Crystal, Symmetry, System, expt., Theory, Remark, Result
O2Si, I-42d, -, "O2Si (P42/mnm): optical gap = 8.75 eV (single crystal, 290 K, optical absorption threshold)", DFT-HSE06, -, theoretical minimum vertical gap between the valence and conduction bands 7.88 eV
CrMoO7V, P-1, -, -, DFT-HSE06, without scattering by spins, "phonon thermal conductivity along a at 300 K from the BTE with HSE06 force constants 4.33 W/m·K; κ_lat along the b axis at 300 K from the phonon Boltzmann equation in HSE06 2.94 W/m·K; HSE06 κph(300 K) along the crystallographic c axis from the Peierls–Boltzmann equation 3.38 W/m·K; average lattice thermal conductivity without isotope scattering at 300 K from the Boltzmann transport equation using HSE06 3.56 W/m·K; κph at 300 K along the most thermally conductive direction, from the BTE at the HSE06 level 4.44 W/m·K"
Se5Tb2Zr, Pnma, (103) face, -, DFT-r2SCAN, -, surface energy per unit area 0.64 J/m2
Mg5Tl3, Cmmm, -, -, DFT-r2SCAN, -, average volume per atom 23.2 Å³/atom
CoPt8, I4/mmm, -, -, DFT-r2SCAN, -, maximum atomic magnetic moment μ_max 2.35 μ_B; μ_0M_s 0.37 T; magnitude of the spin polarisation of the Fermi-level density of states 16 %; energy change from FM to the most stable non-FM ordering 18 meV per magnetic atom
icosahedral boron arsenide (AsB6), -, -, -, "an independent-particle absorption spectrum (r2SCAN+rVV10, shifted to HSE06's gap)", -, theoretical energy of the absorption threshold above the fundamental gap 1.00 eV; refractive-index anisotropy at 589 nm 0.097; n at 589 nm 2.78
Te3Y, Cmcm, -, -, rev-vdW-DF2, -, density 6.54 g/cm³; energy relative to competing phases -21 meV/atom; density of states at the Fermi level 0.239 per eV per atom
InSnBi, Pnma, -, -, DFT-PBEsol, -, bulk elastic modulus 47 GPa
Cu4InY, F-43m, (331) face, -, DFT-r2SCAN, -, surface energy per unit area 1.64 J/m2
Ni2Se, Cmcm, -, -, DFT-r2SCAN, the magnetic order is undecided, magnetic moment 0.00 μB/atom
Ca3CdO4, Pmmn, temperature: 300, -, DFT-PBEsol, -, "κL in the highest-conductivity direction (BTE, PBEsol, 300 K) 21.65 W/m·K; average lattice thermal conductivity of the isotopically pure crystal at 300 K (BTE, PBEsol) 13.00 W/m·K; four-phonon scattering fraction for heat-carrying phonons at 300 K (BTE, PBEsol) 7.4 %; mean free path at which the normalised cumulative κph reaches 0.5 at 300 K in PBEsol BTE calculations 116.3 nm; PBEsol lattice thermal conductivity κa at T = 300 K from the Peierls–Boltzmann equation 21.65 W/m·K; κL along b at 300 K (BTE, PBEsol) 9.01 W/m·K"
K3O7Ta2, I4/mmm, -, -, DFT-r2SCAN, -, "ħω_p,a 1.70 eV; ωp (E ∥ b) 1.70 eV; c-axis plasma frequency 0.07 eV"
NaCuO2, C2/m, temperature: 300, -, Boltzmann equation in r2SCAN+U, -, "mean phonon thermal conductivity κph at 300 K calculated using r2SCAN with a Hubbard U correction 18.92 W/m·K; κ_lat along the lowest-conductivity axis (T = 300 K, BTE, r²SCAN+U) 5.62 W/m·K; r2SCAN+U Boltzmann-transport phonon thermal conductivity anisotropy factor (highest/lowest direction) at T = 300 K 7.32; mean relative phonon linewidth at 300 K (BTE, r2SCAN+U) 1.84 %; proportion of κ_lat due to intermode phonon tunnelling at 300 K (Boltzmann transport, r²SCAN+U) 1.18 %"
GaLa3Ni, C2/m, -, -, "phonons alone in r2SCAN, at 300 K", -, "electron MFP at 300 K (r²SCAN, incl. SOC correction if any) 1.1 nm; phonon-limited electrical resistivity at 300 K (r2SCAN, including any spin-orbit correction) 275.27 micro-ohm cm"
La4OZn2, I4/mmm, -, -, "phonons alone in r2SCAN, at 300 K", -, r2SCAN electron mean free path at 300 K 6.8 nm
pyrite-type GeN2, Pa-3, -, -, DFT-r2SCAN, -, theoretical E_gap 2.97 eV
BaIn2As2, P2/m, "temperature: 600, carriers: electrons, doping: 19", -, DFT-r2SCAN, -, "n-type power factor anisotropy at 600 K (AMSET, best-axis peak over worst-axis value at the same doping) 4.3; peak n-type ZT at 600 K with an assumed lattice thermal conductivity 0.27; deformation potential Ξ of the conduction band 3.2 eV; clamped-ion permittivity ε∞ used for AMSET transport calculations 12.1; static dielectric constant used in AMSET 19.7"
BiCdNa, Pnma, -, -, r2SCAN+rVV10, -, average volume per atom 28.1 Å³/atom
Au2S, Pn-3m, -, -, rev-vdW-DF2, -, magnetic moment 0.00 μB/atom
CaGeO5Sn, P-1, temperature: 300, -, Boltzmann equation in r2SCAN, -, "orientationally averaged κ_lat at 300 K from r2SCAN 3.15 W/m·K; lowest directional κL at 300 K (r2SCAN, phonon BTE) 2.47 W/m·K; r2SCAN Boltzmann-transport lattice thermal conductivity anisotropy (highest/lowest direction) at 300 K 1.49; ⟨Γ/ω⟩ (phonon BTE, r2SCAN, 300 K) 3.42 %; off-diagonal share of the lattice thermal conductivity at 300 K from r2SCAN Boltzmann transport 16.05 %"
AuCuS, Cmme, -, -, DFT-HSE06, -, average volume per atom 22.7 Å³/atom
Hf3N4Y, Cmmm, -, -, DFT-PBEsol, -, modulus of rigidity 170 GPa; Young's modulus (Y) 418 GPa
CuIrSr2, R3m, -, -, optB86b-vdW, -, formation energy -0.18 eV atom⁻¹
TlAgHgSe3, Cm, (51-2) surface, -, r2SCAN+rVV10, -, surface energy per unit area 0.36 J/m2
ScMg2Ge2, P-3m1, -, -, DFT-r2SCAN, -, bulk elastic modulus 64 GPa
As4BeGe2Zn, I-42m, -, -, r2SCAN+rVV10, -, average volume per atom 20.8 Å³/atom
CaO6TeZr, P312, -, -, a fit to the RPA's screening (on r2SCAN's bands), -, inverse screening length μ 1.41 Å⁻¹
Bi2Ca4O9, P-3c1, -, -, "r2SCANh, of the electrons alone, at long wavelengths", -, Δn 0.023; n 1.948
Sr2Nb2O7, C2/m, -, -, DFT-r2SCAN, -, formation energy -3.13 eV atom⁻¹
Cs2FN2, C2/m, (10-1) face, -, DFT-r2SCAN, -, surface energy per unit area 0.13 J/m2
Ag2HgS3SeSi, Cm, -, -, r2SCANh, without LO-TO splitting, highest-frequency Γ mode without LO–TO splitting 510 cm^-1
AuGa3Nd, I4mm, "wavelength: 300, thickness: 10", -, "PBEsol, for the best-conducting or the mean polarisation", above a zero of ε1 at 0.54 eV that is too damped to count, lowest plasmon resonance energy (max-conductivity or avg. polarization) 13.20 eV